Computed values

r²SCAN gives CrB2 (R-3m) a highest magnetic moment on any atom of 1.79 μ_B, a μ_0M_s of 0.00 T, a spin polarization ratio at the Fermi energy (absolute value) of 0.00 % and an E(lowest non-FM order) − E(FM) of -48 meV per magnetic atom. As measured, CrB2 (hexagonal C32 (AlB2-type), P6/mmm) has an ordered moment of 0.5 μB (single crystal, for Cr, neutron scattering).
r²SCAN gives ZrNb2O5 (R-3, #148) an E_form of -2.94 eV per atom.
r²SCAN predicts that Cu3AsS4 (I-42m, #121) has a density ρ of 4.51 g/cm³, a ΔE vs. competing phases of 22 meV atom⁻¹ and a cohesion energy of 3.57 eV per atom. When it is measured, the density is 4.4 g/cm³ (luzonite).
r²SCAN predicts that the (001) surface of NbO(PO4) (P4/n) has a surface energy of 0.40 J/m^2.
r2SCAN+rVV10 predicts that Zn3O2Se (P21) has an atomic volume of 15.3 Å3/atom.
r²SCAN predicts that ordered AgThNTe0.5Se0.5 (P4/nmm, #129) has a K_0 of 79 GPa.
r2SCAN+U+rVV10 predicts that Al2NbWO4Cl8 (C2/m, #12) has an atomic volume of 18.9 Å3/atom.
r²SCAN gives the (001) surface of Ti2VAl (Cmcm) an E_vac − E_F of 4.48 eV.
r²SCAN gives MgMnB4 (Pbam, #55) a G-modulus of 169 GPa and a modulus of elasticity of 392 GPa.
r²SCAN predicts that V2ZnSn2 (P4/nmm, #129) has a density ρ of 7.14 g/cm³, a ΔE vs. competing phases of 139 meV atom⁻¹, a cohesion energy of 3.44 eV per atom and a D(E_F) of 0.49 per eV per atom.
r²SCAN gives SrNi3B3 (C2/m) a total magnetic moment per atom of 0.00 μ_B/atom.
r²SCAN gives Fe5Si3 (I4/mcm, #140) a pressure derivative of the highest zone-centre vibrational frequency of 6.02 cm⁻¹ per GPa, a Grüneisen constant of the highest-wavenumber vibration at the Brillouin zone centre of 1.80, a pressure coefficient of the highest-frequency Raman mode of 3.98 cm⁻¹ per GPa, a smallest zone-centre mode Grüneisen parameter γ_i (ω > 50 cm⁻¹) of 1.15 and a bulk modulus under hydrostatic pressure of 186 GPa.
r²SCAN gives Ca2RhSi (Pmc2_1, #26) an atomic volume of 24.0 Å3/atom.
r²SCAN predicts that a (1 0 0) slab of Ti2Pd2In (P4/mbm, #127) has a surface energy of 1.69 J/m^2.
r²SCAN gives K2LiIrH6 (Fm-3m, #225) a density ρ of 3.93 g/cm³, a ΔE vs. competing phases of 78 meV atom⁻¹ and a cohesion energy of 2.89 eV per atom.
r²SCAN gives Na3BiO4 (P2/c) a density ρ of 5.51 g/cm³, a ΔE vs. competing phases of -73 meV atom⁻¹ and a cohesion energy of 3.63 eV per atom.